Computed values

formula	symmetry	method	remark	result	experimental value
DyWO4Cl	C2/m	HSE06	-	high-frequency dielectric constant 3.23; refractive index 1.80; birefringence Δn 0.097; below-gap reflectance 0.081; optical polarizability 12.3 Å³ per formula unit	-
KMnBi	P4/nmm	HSE06	-	high-frequency dielectric constant 8.27; refractive index 2.88; birefringence Δn 0.516; below-gap reflectance 0.234; optical polarizability 15.5 Å³ per formula unit	-
Ge5F12	P21/c	r2SCAN and r2SCAN+rVV10	-	high-frequency dielectric constant 2.78; ionic permittivity 17.9; refractive index 1.67; birefringence Δn 0.028; below-gap reflectance 0.063; optical polarizability 21.4 Å³ per formula unit	-
SrLa2HfO6	R3	HSE06	-	high-frequency dielectric constant 3.79; refractive index 1.95; birefringence Δn 0.054; below-gap reflectance 0.103; optical polarizability 18.3 Å³ per formula unit	-
KCoO2	P4/nmm	HSE06	-	high-frequency dielectric constant 3.62; refractive index 1.90; birefringence Δn 0.039; below-gap reflectance 0.097; optical polarizability 6.36 Å³ per formula unit	-
Rb2NaMnF6	I4/mmm	HSE06	-	high-frequency dielectric constant 2.15; refractive index 1.47; birefringence Δn 0.033; below-gap reflectance 0.036; optical polarizability 9.94 Å³ per formula unit	-
zinc tin arsenide	P-4m2	HSE06	-	high-frequency dielectric constant 12.5; refractive index 3.53; birefringence Δn 0.041; below-gap reflectance 0.312; optical polarizability 18.9 Å³ per formula unit	ZnSnAs2 (I-42d): electronic permittivity 13 (in the basal plane)
2H-molybdenum diselenide	-	HSE06	-	high-frequency dielectric constant 12.5; refractive index 3.53; birefringence Δn 1.463; below-gap reflectance 0.312; optical polarizability 11.9 Å³ per formula unit	electronic permittivity 17.1 (2H, in the basal plane, infrared reflectivity), refractive index 4.22, size of the birefringence 1.44 (layered, uniaxial, at 1550 nm, optically negative, spectroscopic ellipsometry)
SnSO4	P-1	HSE06	-	high-frequency dielectric constant 3.45; refractive index 1.86; birefringence Δn 0.082; below-gap reflectance 0.090; optical polarizability 9.03 Å³ per formula unit	-
Ag2BeSiS4	I-4	r2SCAN	-	high-frequency dielectric constant 5.86; ionic permittivity 2.55; refractive index 2.42; birefringence Δn 0.101; below-gap reflectance 0.172; optical polarizability 22.6 Å³ per formula unit	-
ZnMnGa4Se8	P-4	r2SCAN+rVV10 and HSE06	-	high-frequency dielectric constant 6.40; ionic permittivity 2.88; refractive index 2.53; birefringence Δn 0.028; below-gap reflectance 0.188; optical polarizability 51.9 Å³ per formula unit	-
cadmium silicon phosphide	I-42d	r2SCAN	-	high-frequency dielectric constant 9.61; ionic permittivity 2.52; refractive index 3.10; birefringence Δn 0.048; below-gap reflectance 0.262; optical polarizability 15.0 Å³ per formula unit	refractive index 3.11 (at 1064 nm, along c, quoted index for the pump beam), size of the birefringence 0.05 (at 1060 nm, optically negative)
AgAlP2S6	C2	HSE06	-	high-frequency dielectric constant 5.71; refractive index 2.39; birefringence Δn 0.521; below-gap reflectance 0.168; optical polarizability 29.6 Å³ per formula unit	-
Na2UF8	I4/mmm	r2SCAN	has imaginary modes	high-frequency dielectric constant 2.30; ionic permittivity 2.78; refractive index 1.52; birefringence Δn 0.029; below-gap reflectance 0.042; optical polarizability 11.4 Å³ per formula unit	-
YSc2N3	Immm	r2SCAN	-	high-frequency dielectric constant 10.2; ionic permittivity 89.5; refractive index 3.19; birefringence Δn 0.063; below-gap reflectance 0.274; optical polarizability 13.5 Å³ per formula unit	-
Ba3Y2MoO9	C2/c	r2SCAN	-	high-frequency dielectric constant 4.50; ionic permittivity 36.8; refractive index 2.12; birefringence Δn 0.021; below-gap reflectance 0.129; optical polarizability 29.7 Å³ per formula unit	-
BaSiP2	I-42d	r2SCAN and r2SCAN+rVV10	-	high-frequency dielectric constant 9.07; ionic permittivity 5.72; refractive index 3.01; birefringence Δn 0.295; below-gap reflectance 0.251; optical polarizability 17.0 Å³ per formula unit	-
MgZn2SeO6	C2/c	r2SCAN	-	high-frequency dielectric constant 3.90; ionic permittivity 7.69; refractive index 1.97; birefringence Δn 0.014; below-gap reflectance 0.107; optical polarizability 12.4 Å³ per formula unit	-
La4O4S3	Amm2	HSE06	-	high-frequency dielectric constant 5.00; refractive index 2.24; birefringence Δn 0.325; below-gap reflectance 0.146; optical polarizability 30.1 Å³ per formula unit	-
YCuS2	Pnma	HSE06	-	high-frequency dielectric constant 6.29; refractive index 2.51; birefringence Δn 0.128; below-gap reflectance 0.185; optical polarizability 12.6 Å³ per formula unit	-
BaY2S4	Pnma	HSE06	-	high-frequency dielectric constant 5.25; refractive index 2.29; birefringence Δn 0.052; below-gap reflectance 0.154; optical polarizability 25.0 Å³ per formula unit	-
CuCoOS	P21/m	HSE06	-	high-frequency dielectric constant 8.86; refractive index 2.98; birefringence Δn 0.774; below-gap reflectance 0.247; optical polarizability 10.0 Å³ per formula unit	-
francisite-type ErCu3O2(SeO3)2Cl	-	r2SCAN and HSE06	-	high-frequency dielectric constant 3.74; ionic permittivity 16.4; refractive index 1.93; birefringence Δn 0.073; below-gap reflectance 0.101; optical polarizability 23.4 Å³ per formula unit	-
Sn3(PO4)F3	R3	HSE06	-	high-frequency dielectric constant 3.27; refractive index 1.81; birefringence Δn 0.005; below-gap reflectance 0.083; optical polarizability 19.7 Å³ per formula unit	size of the birefringence 0.027 (at 546 nm, polarizing microscope with Berek compensator)